Formula	Space group	System	Method	Remark	Result	measured
Zn2Be2Te3Se	C2, no. 5	-	HSE	-	highest zone-centre vibration of the computed cell 486.2 cm⁻¹; energy of mixing from BeZnTe2 and BeZnSe2 in the I-42d structure 15.79 meV/atom	-
Rb2LaScS4	P-3m1	-	r²SCAN	-	density 3.629 g/cm³; mean distance to the nearest neighbour 2.920 Å; lattice constant a 4.084 Å; lattice constant c 15.30 Å; mean distance from the La site to its 6 nearest neighbours 2.870 Å	-
AgScSi	P-6m2, no. 187	-	r²SCAN	-	density of states within about 0.2 eV of the Fermi level 0.459 states/eV per atom; mean Fermi velocity 5.172 10⁵ m/s; Drude plasma energy (mean over directions) 4.589 eV; Drude plasma energy (in the basal plane) 3.982 eV; Drude plasma energy (along c) 5.609 eV; resistivity times mean free path, ρλ (mean over directions) 13.94 10⁻¹⁶ Ω m²	-
ZrSnNa2Se2S2	P2/m, no. 10	-	M06-SX	doubtful: it includes the strain energy of another functional's geometry	energy of mixing from Na2SnZrSe4 and Na2SnZrS4 in the P2/m structure 12.41 meV/atom	-
Sr4SeTe3	Cmmm, no. 65	-	r²SCAN	without LO-TO splitting	highest zone-center phonon 159 cm⁻¹	-
AlB2-type hafnium diboride	-	+2.25% isotropic strain within the (10-10) plane	PET-MAD-S 1.6 (machine-learned potential)	-	volume 10 Å³ per atom	unstrained HfB2 (P6/mmm): volume = 9.90 Å³/atom (diffraction)
Al3CuPd4	P4/mmm, no. 123	-	r²SCAN	-	formation energy -0.8 eV per atom	-
MoNb2Zr3N6	P3m1, no. 156	-	MACE-MPA-0 (machine-learned potential)	-	bulk modulus 271 GPa	-
TiHfMg2N4	P2/m, no. 10	-	N12	doubtful	electron effective mass 0.39 electron masses	-
Ga4HgAs4S	R3m, no. 160	-	r²SCAN+D3(BJ)	-	formation energy -0.4 eV per atom	-
1T-TaS2	P-3m1	-1.2% biaxial strain in the (0001) plane	LDA (VWN)+SOC	-	computed band gap 0.0 eV	-
AlGa3AsSb3	Cm, no. 8	-	MACE-MPA-0 (machine-learned potential)	-	elastic Debye temperature 251.5 K	-
AgCuY2	Amm2, no. 38	-	GGA-PBEsol	without LO-TO splitting	highest zone-center phonon 168 cm⁻¹	-
LaCu2AsP	I4mm	on the lattice of LaRu2AsP	GGA-PBEsol	-	density of states within about 0.2 eV of the Fermi level 0.368 states/eV per atom; Drude plasma energy (mean over directions) 4.506 eV; Drude plasma energy (in the basal plane) 3.581 eV; Drude plasma energy (along c) 5.939 eV; resistivity times mean free path, ρλ (mean over directions) 15.93 10⁻¹⁶ Ω m²; resistivity times mean free path, ρλ (in the basal plane) 22.68 10⁻¹⁶ Ω m²	-
AuRh3Ta4	I4/mmm, no. 139	-	GGA-PBEsol	-	longitudinal speed of sound in a polycrystal 4.828 km/s; transverse speed of sound in a polycrystal 2.426 km/s; elastic Debye temperature 323.6 K	-
Cs2Ca2SbBi	P4mm, no. 99	-	GGA-PBEsol	-	shear modulus (Hill average) 9.01 GPa; Young's modulus (Hill average) 23.09 GPa; elastic constant C11 35.98 GPa; elastic constant C12 5.82 GPa; elastic constant C13 12.01 GPa	-